Computed values

CaSb$_{2}$Co$_{2}$O$_{7}$ in C2
functional: PBE+U
net spin moment: 0.0 μB per atom

TaRuN2 in P-6
functional: DFT-LDA
remark: doubtful: it includes the strain energy of another functional's geometry
formation energy from the elements: -0.9 eV/atom

Ti$_{3}$SrBa$_{2}$O$_{9}$ in Pm, +1.6% (001) biaxial strain
functional: DFT-LDA
electron band mass: 0.72 mₑ

Zr2InSi in P63/mmc
functional: DFT (PBEsol)
volume: 22 Å³ per atom

Fe$_{2}$CsSe$_{3}$ in Cmcm
functional: AM05
remark: not the ground state
density of electronic states g(E) within roughly 0.4 eV on either side of the Fermi level: 0.782 states/eV per atom
spin polarization near the Fermi level: 19.73 %
maximum local spin moment: 2.568 μ_B
experimental value: ordered moment = 1.71 μB (for Fe, at 4 K, by neutron diffraction, on a single crystal)

dirhodium phosphide in Fm$\bar{3}$m
functional: DFT (PBEsol)
density of electronic states g(E) within roughly 0.2 eV on either side of the Fermi level: 0.309 states/eV per atom
mean magnitude of the group velocity on the Fermi surface: 8.785 10⁵ m/s
Drude plasma energy ħω_p averaged over directions: 6.770 eV
orientation-averaged ρλ product: 9.635 10⁻¹⁶ Ω m²

Zn$_{5}$STe$_{4}$ in R3m, +2.4% (0001) biaxial strain
functional: DFT (PBEsol)
hole effective mass m$_{h}$* harmonically averaged over directions: 0.207 mₑ
strain energy: 9.279 meV atom⁻¹
⟨σ$_{∥}$⟩ (tension positive): 2.389 GPa

TiSnPb$_{2}$O$_{6}$ in P4mm
functional: DFT (PBE)
ε$_{s}$: 58
experimental value: TiSnPb2O6 (alloy, P4mm): static permittivity = 941 (298 K, capacitance bridge)

YEuN$_{2}$ in P$\bar{6}$m2, under 5 GPa
functional: WC
net spin moment: 1.5 μB per atom

Pb4HfZrSn2O12 in Amm2
functional: DFT (PBE)
electron band mass: 0.46 mₑ

KMnH3 in Pm-3m, spins ferromagnetic
functional: r2SCAN meta-GGA
net spin moment: 0.9 μB per atom

WZrN$_{2}$ in P$\bar{3}$m1
functional: SevenNet-l3i5 (machine-learned potential)
volume: 11 Å³ per atom

Ga2TeSe in R3m, -0.5% biaxial strain in the (0001) plane
functional: PBE+D3(BJ)
softest optical mode frequency at q = 0 (negative if unstable): 49.30 cm-1

Cd3Se2Te in Cmc21, +2% biaxial strain in the (010) plane, other dimensions held
functional: PBEsol+D3
calculated minimum direct band gap: 0.168 eV

LiPdGa2 in Fm-3m, at 10 GPa
functional: DFT (PBEsol)
volume: 13 Å³ per atom
experimental value: LiPdGa2 (Fm-3m) at ambient pressure: volume = 13.87 Å³/atom (diffraction)

CeLaBr$_{6}$ in P$\bar{6}$, uniaxially strained by +1.5% along [0001]
functional: DFT (PBE)
net spin moment: 0.1 μB per atom